DFT results

According to r2SCAN, orthorhombic KNa₂AuSe₂ (Pnnm, No. 58) (remark: without LO-TO splitting) has a highest zone-center phonon frequency of 234 cm-1.
According to rVV10, PdSe2Br2Cl4 (P-1) (at 6 GPa) (remark: doubtful: the cells may differ in a second way, such as a distortion that only some of them made, so their differences needn't come from the stated change; without LO-TO splitting) has a highest zone-center phonon frequency of 372 cm-1.
At the PBEsol level, tetragonal BaPtTe (I4₁md, No. 109) (remark: without LO-TO splitting) shows a highest zone-center phonon frequency of 167 cm-1.
According to PBEsol, InTe (Pnnm) (remark: without LO-TO splitting) has a highest zone-center phonon frequency of 159 cm-1.
According to PBEsol, tetragonal V₃AgCu (I4mm, No. 107) (remark: without LO-TO splitting) has a highest zone-center phonon frequency of 312 cm-1.
When ZnSe (F-43m) is measured, the highest zone-centre phonon is 205 cm⁻¹ (zinc blende, powder, 300 K, Raman scattering). According to LDA, ZnSe (remark: without LO-TO splitting) has a highest zone-center phonon frequency of 219 cm-1.
According to PET-OMat-S (machine-learned potential), Mg2NiAg3 (R-3m) (remark: without LO-TO splitting) has a highest zone-center phonon frequency of 270 cm-1.
According to PBEsol, Hf5Pd3 (P4/mmm) (remark: without LO-TO splitting) has a highest zone-center phonon frequency of 163 cm-1.
At the r2SCAN level, InB3P2Sb2 (P3m1) (remark: without LO-TO splitting) shows a highest zone-center phonon frequency of 692 cm-1.
At the HSE06 level, tetragonal ordered Cd₀.₂₅Zn₀.₇₅O (P4̄m2, No. 115) (uniaxial strain ∥ [001]: -1%) (remark: without LO-TO splitting) shows a highest zone-center phonon frequency of 545 cm-1.
At the r2SCAN level, rhombohedral B₂NP (R3m, No. 160) ((0001)-plane biaxial strain: +1.5%, cell clamped out of plane) (remark: without LO-TO splitting) shows a highest zone-center phonon frequency of 1088 cm-1.
At the PBEsol level, orthorhombic RbMgAuS₂ (Cmme, No. 67) (remark: without LO-TO splitting) shows a highest zone-center phonon frequency of 370 cm-1.